Calculated properties

Sc<sub>2</sub>MnRu<sub>3</sub> in P-3m1
functional: DFT-r2SCAN
atomic volume: 15.4 A^3/atom

ScZn<sub>3</sub>AlO<sub>6</sub> in R3m, 3 GPa
functional: rigid-ion Morse (force field)
atomic volume: 10.8 A^3/atom

Ba<sub>2</sub>Sr<sub>2</sub>Sb<sub>2</sub>O in I4/mmm
functional: DFT-PBEsol
atomic volume: 32.1 A^3/atom

YAlO<sub>2</sub>S in P4mm, (001)-plane biaxial strain: -3.6%
functional: DFT-r2SCAN
atomic volume: 13.9 A^3/atom

Ga4Te2SeS in Pm
functional: r2SCAN+D3(BJ)
atomic volume: 26.8 A^3/atom

VSnPtTe<sub>6</sub> in Cm
functional: DFT-PBEsol
atomic volume: 26.6 A^3/atom

ordered In<sub>0.5</sub>Ga<sub>0.375</sub>Al<sub>0.125</sub>As in P-4m2, -3% [110] uniaxial strain
functional: MACE-MPA-0 (machine-learned potential)
atomic volume: 26.5 A^3/atom

Ca2PtSn in Cmc21
functional: DFT-PBEsol
atomic volume: 24.4 A^3/atom

ZrPdGe in P-6m2
functional: DFT-HSE06
atomic volume: 17.1 A^3/atom

CoAg<sub>4</sub>Cu<sub>5</sub> in P3m1
functional: DFT-PBEsol
atomic volume: 13.6 A^3/atom

Ga in R-3m, (0001)-plane biaxial strain: -1.5%
functional: DFT-PBEsol
atomic volume: 21.5 A^3/atom
experimental value: unstrained Ga (Cmcm): volume 18.63 Å³/atom (220 K, diffraction)

ordered Mg<sub>0.5</sub>Hg<sub>0.25</sub>Zn<sub>0.25</sub>Te in P3m1
functional: DFT-r2SCAN
atomic volume: 32.9 A^3/atom